r2SCAN meta-GGA run on monoclinic Mo2Ag2O7 finished: mean atomic volume = 13 Å3/atom [measured: Mo2Ag2O7 (P-1): volume 13.36 Å³/atom (diffraction)]
r²SCAN+rVV10 run on LiAgPbI4 (lithium silver lead iodide) [#74] finished: mean atomic volume = 36 Å3/atom
r2SCAN meta-GGA run on Ca5Au4Ge (calcium gold germanide) [#123] finished: mean atomic volume = 24 Å3/atom
r2SCAN meta-GGA run on intermetallic ScZrCo [#8] finished: mean atomic volume = 19 Å3/atom